InGaO3 II | r2SCAN+rVV10 | volume 11.4 Å³/atom [observed: volume = 11.42 Å³/atom (diffraction)]
BaNb2O3(PO4)2 (space group R32) | r²SCAN | volume 13.8 Å³/atom
TlBiCl6 (thallium bismuth chloride) (space group P312) | optB86b-vdW | volume 29.6 Å³/atom
Pa3U intermetallic (space group Pm-3m) | GGA-PBE | volume 24.5 Å³/atom